With r2SCAN+rVV10, we obtain for orthorhombic Sn₂PbS₅ (space group Pnma) a compression modulus of 23 GPa.
With r2SCAN+rVV10, we obtain for cubic CdDy₂Te₄ (space group Fd-3m) a max. principal κL (300 K, BTE, r2SCAN) of 2.08 W m-1 K-1.
With Boltzmann equation in r2SCAN+U, we obtain for beta-NiB₄O₇ (temperature: 300) (remark: without scattering by spins) a κl,avg at room temperature from r²SCAN+U of 36.7 W m-1 K-1, a lowest directional κL at room temperature (r2SCAN+U, phonon BTE) of 33.39 W m-1 K-1 and a κ_lat anisotropy ratio (max/min) at room temperature from BTE calculations using r2SCAN with a Hubbard U correction of 1.17.
Calculations on orthorhombic VIn₃Zn₂O₉ (space group Cmcm) with hybrid DFT (HSE06) yield a net magnetization of 0.00 μB per atom.
Calculations on orthorhombic SnICl (space group Pnma) with hybrid DFT (HSE06) yield a computed minimum vertical gap between the valence and conduction bands of 3.16 eV and a computed energy gap including spin-orbit interaction of 2.96 eV.
Calculations on rhombohedral BiSiSe₃ (space group R-3) (temperature: 600, bands: hse06, carriers: electrons, doping: 19) with r2SCAN's bands fitted to HSE06's (with spin-orbit coupling) yield a HSE06+SOC band gap of the bands used of 0.72 eV.
With DFT (r2SCAN), we obtain for the (110) surface of Zn2BiSb3 (space group P21/c) a surface energy per unit area of 0.33 J m⁻².
Calculations on rhombohedral Sc₂PtB₃C₃Bi (space group R3) with DFT (r2SCAN) yield a cell volume per atom of 14.1 Å^3/atom.
With DFT (PBEsol), we obtain for tetragonal IrZrCa₄ (space group P4/nmm) a net magnetization of 0.00 μB per atom.
With r2SCAN with independent particles and PBE0's gap, at long wavelengths, we obtain for cubic Ti₈Ga₈Ac₈Sr₇BaO₄₈ (space group F-43m) (gap: own, wavelength: 266, thickness: 500) a long-wavelength refractive index (IPA) of 2.04 and a zero-frequency birefringence at the independent-particle level of 0.000.
With r2SCAN+rVV10, we obtain for rhombohedral Bi₃Se₄ (space group R-3m) a net magnetization of 0.00 μB per atom.
With r2SCAN+rVV10, we obtain for CuInGaPSe2 (space group Imm2) an E_f of -0.49 eV atom⁻¹.
With r2SCAN+rVV10, we obtain for monoclinic Sn₄O₇ (space group P2₁/c) a thermal-conductivity-weighted median phonon mean free path at room temperature from r2SCAN BTE calculations of 104.7 nm and a Γ_4ph/Γ_total of heat-carrying phonons at room temperature (r2SCAN, BTE) of 4.0 %.
Calculations on triclinic RuCo₃B₅ (space group P-1) with DFT (r2SCAN) (remark: the magnetic order is undecided) yield a net magnetization of 0.00 μB per atom.
Calculations on rhombohedral Pd₃CaB (space group R3m) with DFT (r2SCAN) yield a cell volume per atom of 15.6 Å^3/atom.
Calculations on orthorhombic Be₂ZnS₃ (space group Cmc2₁) (temperature: 300) with Boltzmann equation in r2SCAN yield a r2SCAN direction-averaged lattice thermal conductivity κL at room temperature of 23.9 W m-1 K-1, a lattice thermal conductivity along the least conductive direction at room temperature (BTE, r2SCAN) of 21.68 W m-1 K-1, a max/min LTC anisotropy at room temperature (DFT-r2SCAN + BTE) of 1.24, a mean fractional phonon linewidth at room temperature from r²SCAN Boltzmann transport calculations of 0.61 % and a fraction of the phonon thermal conductivity carried by interband tunneling at room temperature (r2SCAN BTE) of 0.74 %.
With r2SCAN+rVV10, we obtain for hexagonal InPd (space group P6/mmm) an E_f of -0.54 eV atom⁻¹. When InPd (Pm-3m) is measured, the formation enthalpy is -122.8 kJ/mol (powder, 320 K, liquid-tin solution calorimetry).
With DFT (PBEsol), we obtain for monoclinic ReDy₆O₁₂ (space group P2₁/c) a modulus of elasticity in shear of 64 GPa and an elastic modulus (E) of 167 GPa.
With r2SCAN+U, harmonic, we obtain for Li2TiO3 (space group Imm2) a softest zone-centre optic mode frequency (r²SCAN+U, negative when imaginary) of 164 1/cm, an ω_max(Γ) (r2SCAN+U, no LO-TO splitting) of 636 1/cm, a lowest vibrational frequency among modes that double the unit cell (r2SCAN with Hubbard U, negative for an unstable mode) of 67 1/cm, a wavenumber of the largest imaginary mode at the r²SCAN+U level (written as negative, 0 if absent) of 0 1/cm, a phonon ω_max (r2SCAN+U) of 850 1/cm and a r²SCAN+U mean phonon frequency ⟨ω⟩ of 398 1/cm.
With hybrid DFT (HSE06), we obtain for triclinic AsP₇ (space group P1) an E_f of 0.06 eV atom⁻¹.
Calculations on Zn15Al4O20 (space group I-4) with DFT (r2SCAN) yield a net magnetization of 0.00 μB per atom.
Calculations on tetragonal AlGaOs₃Ge₃ (space group P-4) with hybrid DFT (HSE06) yield a computed minimum vertical gap between the valence and conduction bands of 1.28 eV.
Calculations on rhombohedral IrOs₃NdSb₁₂ (space group R-3) with hybrid DFT (HSE06) (remark: 4f levels left out) yield a computed minimum vertical gap between the valence and conduction bands of 1.11 eV.
With Boltzmann equation in the hybrid HSE06, we obtain for X2-Sc2SiO5 (space group C2/c) a wave-like tunneling fraction of κL at room temperature from the Boltzmann transport equation with HSE06 of 28.59 %, a κ_lat anisotropy (most conductive over least conductive direction) at room temperature in HSE06 of 1.2, a lowest principal lattice thermal conductivity κ_lat at room temperature with the HSE06 hybrid functional of 2.85 W m-1 K-1, a mode-averaged phonon linewidth normalized by frequency at room temperature with the HSE06 hybrid functional of 3.1 % and an orientationally averaged κph at room temperature from the BTE with HSE06 force constants of 3.09 W m-1 K-1. Measurements on it find a thermal conductivity of 2.41 W/(m K) (polycrystal, 295 K, hot disk).